L12 Cu3Au (Pm-3m)
functional: LDA
G (polycrystalline average): 61.0 GPa
tensile modulus (isotropic): 165 GPa
ν_iso: 0.356
C11: 239 GPa
C12: 168 GPa
C13: 168 GPa
lab value: C11 190.7 GPa (single crystal), C12 138.3 GPa (fcc, single crystal, ordered); Cu3Au (fcc, Fm-3m): Young's modulus 114.74 GPa (polycrystal)

ZrB12 (Fm-3m)
functional: r²SCANh
C33: 448 GPa
C44: 272 GPa
C66: 272 GPa
lab value: C44 265 GPa (low-temperature measurement)

K3CdB5O10 (P21/c), on the r2SCAN structure
functional: B3LYP
remark: it relaxed far from the starting structure
calculated Eg^dir: 5.99 eV

cubic BaZrO3 (Pm-3m)
functional: PBE
mean atomic volume: 15.1 Å^3/atom
lab value: volume 14.73 Å³/atom (diffraction)